| Crystal | Space group | Case | Functional | Remark | Result | measured |
|---|---|---|---|---|---|---|
| orthorhombic Zr<sub>6</sub>Ag<sub>3</sub>Al<sub>2</sub>In | Cmmm, no. 65 | - | WC | doubtful: it includes the strain energy of another functional's geometry | ΔH<sub>f</sub> -0.27 eV atom⁻¹ | - |
| monoclinic Zr<sub>4</sub>Si<sub>3</sub>Ge<sub>5</sub> | Cm, no. 8 | - | BEEF-vdW | - | volume 17.9 Å³/atom | - |
| TiNiSi | C2/m | - | HSE03 | - | volume 13.1 Å³/atom | TiNiSi (Pnma): volume = 13.19 Å³/atom (diffraction) |
| tetragonal Fr<sub>5</sub>CuO<sub>2</sub>Te | P4/mmm, no. 123 | -2% equibiaxial strain in (110) | PET-MAD-S 1.6 (machine-learned potential) | - | volume 38.3 Å³/atom | - |
| rhombohedral LiCa<sub>2</sub>AgBr<sub>6</sub> | R3, no. 146 | [1-100] axis strained uniaxially by +3% | DFT-PBEsol | - | calculated lowest direct bandgap 3.111 eV | - |
| tetragonal Sc<sub>4</sub>InN<sub>5</sub> | I4/m, no. 87 | - | r2SCAN+rVV10 | - | conduction-band effective mass 0.52 m_0 | - |
| orthorhombic InGa<sub>3</sub>NP<sub>2</sub>As | Pmm2, no. 25 | -1.5% equibiaxial strain in (001) | SCAN | doubtful: the gap is so narrow that the bands may be crossed or inverted | calculated lowest direct bandgap 0.109 eV | - |
| MgBe2ZnS4 | P-42m | +2% biaxial strain in the (001) plane, other dimensions held | SOGGA | - | strain energy E<sub>s</sub> 6.878 meV/atom; average of the two in-plane principal stresses (tension taken as positive) 3.217 GPa | - |
| BaSrPt2Ga2Sn4 | Amm2 | - | r2SCAN+rVV10 | - | volume 24.3 Å³/atom | - |
| orthorhombic TaNiAl | Imma, no. 74 | - | DFT-r2SCAN | without LO-TO splitting | top zone-centre optical mode 534 1/cm | - |
| tetragonal silver cadmium iodide (Ag<sub>2</sub>CdI<sub>4</sub>) | I-42m, no. 121 | (100) in-plane biaxial strain of +2.4%, no out-of-plane cell relaxation | DFT-r2SCAN | without LO-TO splitting | top zone-centre optical mode 136 1/cm | - |
| Zn2IBr3 | P-4m2 | - | AM05 | doubtful: it includes the strain energy of another functional's geometry | ΔH<sub>f</sub> -0.22 eV atom⁻¹ | - |
| orthorhombic ZnSc<sub>2</sub>In | Pmmm, no. 47 | - | DFT-PBEsol | - | volume 19.8 Å³/atom | - |
| tetragonal ScAg<sub>2</sub>GaS<sub>4</sub> | I-4, no. 82 | - | DFT-PBEsol | - | bulk elastic modulus 69 GPa | - |
| cubic YRu | Pm-3m, no. 221 | - | PET-OMAD-S (machine-learned potential) | without LO-TO splitting | top zone-centre optical mode 165 1/cm | - |
| monoclinic Hg<sub>3</sub>SeTe<sub>2</sub> | C2, no. 5 | - | DFT-PBEsol | - | volume 28.5 Å³/atom | - |